DFT results

Compound	Space group	Case	Theory	Result	expt.
CdAu₆Gd	Fm3̄m	-	r2SCAN	shear modulus 16 GPa; Young's modulus 46 GPa	-
MgMnCl4	P2/m	-	r2SCAN+U	formation energy -1.9 eV per atom	-
As2S3IBr2	P1	-	r2SCAN+D4	formation energy 0.0 eV per atom	-
chromium nitride (CrN)	P3̄m1	-	r2SCAN	largest atomic moment 2.38 μB; magnetisation 0.00 T; size of the spin polarisation at Fermi level 0.0 %; lead of parallel spins over the best other order -47 meV per magnetic atom	CrN (orthorhombic antiferromagnetic, Pnma): ordered moment = 2.36 μB (for Cr, neutron diffraction)
Ba2FeO4	P21/c	double counting: following, kelvin: 600	PBEsol+DMFT at 600 K, paramagnetic	gap of the paramagnet by DMFT 0.7 eV; paramagnet's largest lasting local moment along one axis by DMFT 3.7 μB; largest instantaneous local moment along one axis by DMFT 3.83 μB	-
ferric oxide (Fe₂O₃)	C2/m	-	r2SCAN+U	lead of parallel spins over the best other order -255 meV per magnetic atom	-
NiCu₆S₇	P3m1	-	r2SCAN	computed band gap 0.0 eV	-
Fe₄ZrY	F4̄3m	-	r2SCAN	formation energy -0.1 eV per atom	-